Simulation summary

compound  space group  system  experiment  theory  remark  result
Y2C electride  R-3m  (11-20) surface, 3.6 Å film  Y2C (R-3m): work function 2.9 eV (polycrystal, photoelectron spectroscopy)  r²SCAN  doubtful  work function φ 2.7 eV
Bi2Sb2SeSTe4  -  two-dimensional structure  -  PBE0@PBE  -  calculated width of the largest electronic gap close to E_F 1.796 eV; calculated HOMO-LUMO gap 1.796 eV